ilmenite-type magnesium metagermanate by DD-RSH-CAM → computed band gap 7.34 eV [measured: MgGeO3 (Pbca): optical gap 5.68 eV (polycrystal, 295 K, diffuse reflectance)]
Mn2Ge (manganese germanide) (P63/mmc, #194), biaxially strained by +1% in the (0001) plane by r²SCAN+SOC → density of states within about 0.2 eV of the Fermi level 0.557 states/eV per atom, largest spin moment on one atom 3.452 μB, largest orbital moment on one atom, in size 0.014 μB